[HSE06@PBE] BGaP₂ (#156), (112̄0) facet, 3.5 Å thick film: calculated band gap = 1.98 eV
[DFT-PBE] Ga4AsP3 (P-43m): calculated band gap = 1.16 eV; vs observed: GaP0.75As0.25 (alloy, F-43m): band gap 2.12 eV (300 K, indirect, single-crystal epitaxial film, optical measurement)
[DFT-PBEsol] CoFe (Pm-3m), (110) surface, 7.7 Å film (remark: doubtful): calculated band gap = 0.00 eV; vs observed: bulk CoFe (phase not stated): band gap 0 eV (metallic, no gap)
[DFT (r2SCAN)] Se₂Si (#122), (110) facet, 10.0 Å thick film: calculated band gap = 2.25 eV; vs observed: bulk Se2Si (phase not stated): band gap 2.4 eV
[DFT-PBE] CN₄Si₂ (#41), (100) facet, 13.8 Å thick film: calculated band gap = 3.74 eV
[r2SCAN+rVV10] α-GeSe (Pnma), sheet, 2 layers: calculated band gap = 1.16 eV; vs observed: GeSe (Pnma): band gap 1.26 eV (nanostructure, 4 layers, diffuse reflectance)
[GW (G0W0@PBE)] NaNCO (Cm): calculated band gap = 7.61 eV
[DFT-PBE] Al₂Pd, (111)-oriented slab, slab thickness of about 14 Å: calculated band gap = 0.00 eV
[DFT-PBEsol] theta-Al₂O₃, (100) facet, 17.3 Å thick film: calculated band gap = 4.27 eV; vs observed: bulk Al2O3 (θ, C2/m): band gap 7.4 eV
[DFT (LDA)] SnTe₂ (#205), (001) facet, 14.9 Å thick film: calculated band gap = 0.22 eV
[DFT-PBEsol] GeSe₄Sn, free-standing 2D crystal: calculated band gap = 0.21 eV
[DFT-PBE] ferroelectric LiO₃Ta (#161), (112̄0) facet, 10.4 Å thick film: calculated band gap = 3.46 eV; vs observed: bulk LiO3Ta (R3c): band gap 4.5 eV (UV absorption edge)
[HSE06@PBE] Cs₂F₆Si (#225), (110) facet, 6.3 Å thick film: calculated band gap = 8.40 eV
[DFT (r2SCAN)] diamond cubic Si (Fd-3m): calculated band gap = 0.78 eV; vs observed: band gap 1.11 eV (diamond, 298 K)
[rev-vdW-DF2] HfO₄Zr (#7): calculated band gap = 3.97 eV
[DFT (LDA)] Mo2TeS3 (Cm): calculated band gap = 0.58 eV
[PW91] C₆Mo₃NbTaZr (#6): calculated band gap = 0.00 eV
[LAK] zinc-blende CTi: calculated band gap = 0.86 eV
[DFT-PBEsol] Al₃Ru₂ (#139), (001) facet, 7.2 Å thick film: calculated band gap = 0.00 eV
[HSEsol] Bi2SbAsSe3Te3 (Pm): calculated band gap = 0.27 eV
[DFT-PBE] rh-In₂O₃, (0001) facet, 4.8 Å thick film: calculated band gap = 1.28 eV; vs observed: bulk In2O3 (corundum (α), R-3c): optical gap 3.7 eV
[DFT (r2SCAN)] CaO₃Zr (#74): calculated band gap = 4.19 eV
[hybrid DFT (HSE06)] GeSe₆Sn₂ (#12), free-standing 2D crystal, layer count 2 (remark: doubtful: the step to a band edge, which was taken from another method's bands, may not hold here): calculated band gap = 0.93 eV
[DFT-PBEsol] Pb₂SSe (#31), (100) facet, 8.6 Å thick film: calculated band gap = 0.99 eV; vs observed: bulk PbS0.5Se0.5 (alloy, Fm-3m): band gap 0.33 eV (300 K)